Computed values

- NbW3C4 (niobium tungsten carbide) (space group Imm2, #44), (100)-oriented surface, 7.4 Å thin film: PBE calculated E_g 0.0 eV
- intermetallic CaCu2ZrSn2 (11-20) (space group R3m, #160), 4.5 Å thin film: PBE calculated E_g 0.3 eV
- W2MoS6 (tungsten molybdenum sulfide) (space group Cm, #8), free-standing 2D crystal, thickness of 2 layers: rev-vdW-DF2 calculated E_g 1.3 eV
- YSc2AlN4 (yttrium scandium aluminum nitride) (space group P2/m, #10): GW (G0W0@PBEsol) calculated E_g 1.1 eV
- CdAs (cadmium arsenide), slab model of the (010) surface, approximately 8 Å thick, with P on the outermost As sites: PBE+D4 calculated E_g 0.6 eV
- ordered AlP0.5As0.5 (11-20) (space group P3m1, #156), 11.9 Å thin film: vdW-DF-C09 calculated E_g 1.6 eV
- gahnite (zinc aluminate): PBEsol calculated E_g 3.9 eV
- bismuth(III) telluride (space group R-3m, #166), free-standing 2D crystal, thickness of 3 layers: HSE06@PBE calculated E_g 0.7 eV; vs experiment: Bi2Te3 (R-3m): band gap 0.1 eV (film, 2 layers, Scanning tunnelling spectroscopy)
- In2Ga2P3As (space group R3m): PBE+D3 calculated E_g 0.0 eV
- IrCuAl2 (space group Cmme), (110) surface, 4.3 Å film: PBE calculated E_g 0.0 eV
- rock-salt ZnO (space group Fm-3m), (110) surface, 4.6 Å film: PBE+D3 calculated E_g 0.0 eV; vs experiment: bulk ZnO (P63mc): band gap 3.4 eV
- tetragonal SiS2 (space group I-42d), (110) surface, 12.0 Å film: PBEsol calculated E_g 2.4 eV